Calculated properties

Formula; Space group; Case; Method; Remark; Result; measured
Y₂NiPtSb₂; P4̄m2, #115; -; PBE; -; bulk modulus K 94 GPa; -
BiSbS₃; Cm, #8; 2D sheet, 1 layer; PBE+D3(BJ); doubtful; ionisation energy 6.02 eV; -
Na3LiS4; P-6m2; (11-20) surface, 8.6 Å film; PET-OMAD-S (machine-learned potential); -; surface energy 0.37 J/m2; -
WMoS2Se2; P1; neutral S-on-Se antisite (site 4 of 4), 24-atom cell, from the pure elements; r²SCAN+D3(BJ); -; formation energy -0.49 eV; -
HfSnSe₄; P2/m, #10; -; r2SCAN; doubtful: it includes the strain energy of another functional's geometry; ΔH_mix relative to SnSe₂ (P3̄m1) and HfSe₂ (P3̄m1) 55.10 meV/atom; -
TaNb₂B₂; P4/mbm, #127; -; PET-OMat-S (machine-learned potential); -; Debye temperature (elastic) 574.0 K; -
Al₂CTe(112̄0) surface; R3m, #160; 10.8 Å film; SevenNet-l3i5 (machine-learned potential); -; surface energy 0.46 J/m2; -
corundum V₂O₃(0001) surface; -; 4.7 Å film; HSE06; -; magnetic moment 0.80 Bohr magnetons per atom; -
MoAl₁₂; Im3̄, #204; neutral molybdenum antisite on the aluminum site (Mo_{Al}), 26-atom cell, Mo-rich; PBEsol; -; formation energy 0.52 eV; -
ordered Ga₀.₆Al₀.₄As₀.₆Sb₀.₄; I4̄m2, #119; -; PBE; -; Debye temperature (elastic) 303.5 K; -
Ge₂Sc₂Te₅; P3̄m1, #164; neutral hydrogen interstitial defect (Hᵢ), 36-atom cell; rVV10; doubtful; maximum atom-resolved spin moment 0.584 μB; -
MgInAl₁₀; C2/m, #12; -; PBEsol; -; calculated bandgap 0.00 eV; -
WSSe; R3m, #160; 2D sheet, 4 layers; PBE+D3(BJ); doubtful; E_vac − EF 3.26 eV; -
ordered ZrSi₁.₅Ge₀.₅; C2, #5; -; PBE; -; average DOS within approximately ±0.2 eV of the Fermi level 0.343 states/eV per atom; -
Sc2CS; P3m1; (11-20) surface, 5.6 Å film; r²SCAN+rVV10; -; ionisation energy 3.61 eV; -
In₃PAsSb(112̄0) surface; P3m1, #156; 8.7 Å film; PBEsol; -; surface energy 0.47 J/m2; -
BP; -; 2D sheet; PBE; -; electron affinity 4.31 eV; -
NbW₃S₈; Pmm2, #25; phosphorus-on-sulfur substitution (P_{S}) (site 3 of 4), 1 in 16; PBE+D3(BJ); doubtful; average DOS within approximately ±0.4 eV of the Fermi level 0.335 states/eV per atom; -
Fe6Co5Ni; Cmmm; -; PET-OMat-S (machine-learned potential); -; "shear modulus (VRH average) 57.16 GPa; aggregate Young's modulus Y (VRH) 154.3 GPa; Poisson's ratio from the Hill-averaged bulk and shear moduli 0.350; longitudinal acoustic velocity (polycrystalline average) 5.464 km s⁻¹; transverse elastic wave velocity in the polycrystal 2.624 km s⁻¹; Debye temperature (elastic) 389.4 K"; -
ordered In₀.₅Al₀.₅N; -; (112̄0)-oriented slab, about 8 Å thick (on the ordered crystal's own axes); r2SCAN; -; calculated bandgap 1.40 eV; -
ZrVB₄; Immm, #71; -; r2SCAN; doubtful: it includes the strain energy of another functional's geometry; ΔH_mix relative to ZrB₂ (P6/mmm) and VB₂ (P6/mmm) 108.7 meV/atom; -
Cu2InAlO4; C2/m; (010) surface, 7.6 Å film; PBE; -; ionisation energy 4.54 eV; -
MgCoO₂(100) surface; Pmn2₁, #31; 4.9 Å film; PBE; not the ground state; ionisation energy 3.94 eV; -
Li2Pt; P6/mmm; (11-20) surface, 6.3 Å film; PBE+SOC; -; average DOS within approximately ±0.2 eV of the Fermi level 0.329 states/eV per atom; -
SnGeSi₁₀; Pm, #6; -; GFN1-xTB (tight binding); -; "shear modulus (VRH average) 41.08 GPa; aggregate Young's modulus Y (VRH) 105.6 GPa; ω_max(Γ) of the simulation cell 469.2 cm⁻¹; ΔH_mix relative to GeSi₅ (P21/m) and SnSi₅ (P21/m) -7.647 meV/atom; Poisson's ratio from the Hill-averaged bulk and shear moduli 0.286; hardness (Vickers, empirical estimate) 6.203 GPa"; -
Ga₂AlNP₂(100) surface; Imm2, #44; 5.4 Å film; PBEsol; -; surface energy 1.10 J/m2; -
wurtzite ZnSe(112̄0) surface; -; 11.9 Å film; PBE+D3(BJ); -; ionisation energy 5.78 eV; ZnSe (phase not stated): ionisation energy = 6.82 eV (photothreshold)
BaPbTiSnO₆; F4̄3m, #216; -; MS2; doubtful: the cell and its end members may not have kept one structure; ΔH_mix relative to Ba₂TiSnO₆ (Fm3̄m) and Pb₂TiSnO₆ (Fm3̄m) 0.956 meV/atom; -
cubic Cs₂ZrI₆(111) surface; -; 6.7 Å film; TPSS; -; ionisation energy 5.79 eV; -
ordered Mg₀.₅Cd₀.₅In₂O₄; F4̄3m, #216; neutral magnesium antisite on the indium site (Mg_{In}), 28-atom cell, from the pure elements; PBEsol; -; formation energy -0.19 eV; -
α-CsReO₄(001) surface; I4₁/amd, #141; 11.0 Å film; PBEsol; -; surface energy 0.12 J/m2; -
hexagonal ZnTe(101̄0) surface; P6₃mc, #186; 3.7 Å film; PBEsol; -; calculated bandgap 2.22 eV; ZnTe (P63mc): band gap = 2.3 eV (nanostructure, micro-photoluminescence of single nanowires at room temperature)